Computed values

Crystal, Space group, Case, Theory, Remark, Calculated E_gap [eV], experiment
CdBiO2Br, P21/m, -, PBE+D3(BJ), -, 2.58, "CdBiO2Br (alloy, I4/mmm): band gap = 2.76 eV (nanostructure, diffuse reflectance)"
Ag2AlGaTe4, I-4, -, PBE0, -, 2.15, -
Si₄TiV, No. 22, "(110) slab, film 8.1 angstroms in thickness", AM05, -, 0.00, -
rock-salt BaSe, Fm-3m, -, HSE06@PBE, -, 2.77, band gap = 3.58 eV
cubic NZr, -, "(001) slab, film 4.6 angstroms in thickness", r2SCAN+SOC, -, 0.00, "bulk NZr (NaCl type, Fm-3m): band gap = 0 eV (a metal, no gap)"
Ga4PAs3, R3m, "(11-20) surface, 8.0 Å film", PBE, -, 1.12, "Ga4PAs3 (alloy, F-43m): band gap = 1.72 eV (film, photoluminescence)"
Ti, -, "(111) thin film, thickness of about 14 Å, with substitution of the outermost Ti by Ta", LDA, -, 0.00, -
FeGe₂Ru₃Zn₂, No. 107, -, LDA, -, 0.00, -
GaO₄P, No. 82, -, PW91, -, 4.93, GaO4P (P3121): band gap = 7.1 eV
wurtzite MgSe, -, "(112̄0) slab, film 8.4 angstroms in thickness", HSE06@PBE, -, 3.79, "bulk MgSe (zinc blende, F-43m): band gap = 4.05 eV (300 K)"
Br₆MgSn₂, No. 162, -, PBE0, -, 3.16, -
CdPbTe₂, No. 186, -, LDA, -, 0.61, -
Mo, -, "(110) thin film, thickness of about 9 Å, with substitution of the outermost Mo by Ta", PBEsol, -, 0.00, -
antifluorite Na₂Se, No. 225, -, MS2, -, 2.65, -
ordered Cd₀.₅Zn₀.₅Se, No. 160, "(112̄0) slab, film 4.2 angstroms in thickness", HSE06@PBE, -, 2.95, "bulk Cd0.5Zn0.5Se (alloy, F-43m): band gap = 2.1 eV (experimental value quoted from Adachi's 2009 compilation)"
rutile O₂V, -, "(100) slab, film 9.2 angstroms in thickness", vdW-DF-cx, -, 0.00, "bulk O2V (monoclinic, P21/c): optical gap = 0.62 eV (semiconducting phase, just below the 340 K transition, optical measurements)"
AlGaLa₂Se₆, No. 146, -, HSE06, -, 2.82, -
B₂NP, No. 160, -, PBEsol, doubtful: the gap is so narrow that the bands may be crossed or inverted, 0.06, -
InGaS2, R3m, -, HSE06@PBE, -, 1.64, -
BiSbS3, Cm, -, LAK, -, 1.18, -
HfSSe, No. 156, "two-dimensional (2D) nanosheet, number of layers: 1", optB88-vdW, -, 0.83, -
Al₃Cu₂, -, "(010) thin film, around 9 Å thick, {331} surface in the parent cubic setting, substitutional Mg on the outermost Al sites", PBEsol, -, 0.00, -
O₃Sc₂, No. 167, "(0001) slab, film 4.8 angstroms in thickness", HSE06, -, 3.54, "bulk O3Sc2 (cubic, Ia-3): band gap = 6.0 eV"
AuSn2, Fm-3m, "(111) surface, 7.7 Å film", r2SCAN+SOC, -, 0.00, "bulk AuSn2 (Pbca): band gap = 0 eV (a metal, no gap)"
In2S3, R-3m, -, PBE, -, 0.68, In2S3 (I41/amd): band gap = 2.1 eV
AlGaN₈Sc₄Y₂, No. 65, -, HSE06, -, 1.46, -
Al₃O₆V, No. 148, -, PBEsol, -, 0.00, -
zircon-type O₄SiZr, -, "(110) slab, film 7.0 angstroms in thickness", PBE0@PBE, -, 6.95, "bulk O4SiZr (body-centred tetragonal, I41/amd): band gap = 6.5 eV (approximate experimental value)"
β-N₄Si₃, -, "(0001) slab, film 5.8 angstroms in thickness", HSE06, -, 3.66, "bulk N4Si3 (γ, spinel, Fd-3m): band gap = 5.05 eV (direct)"
3R-GaSe, -, "two-dimensional (2D) nanosheet, 4 layers thick", HSE06@PBE, -, 1.78, "GaSe (R3m): band gap = 3.0 eV (film, doped, 2 layers, 77 K, Scanning tunnelling spectroscopy)"
Li₂O₂Pd, No. 71, "(010) slab, film 7.6 angstroms in thickness", PBEsol, -, 0.95, -
Cu2O, Pn-3m, "(111) surface, 7.3 Å film", HSE03, -, 1.71, "bulk Cu2O (cuprite, Pn-3m): band gap = 2.17 eV (single crystal, 1.2 K, optical absorption)"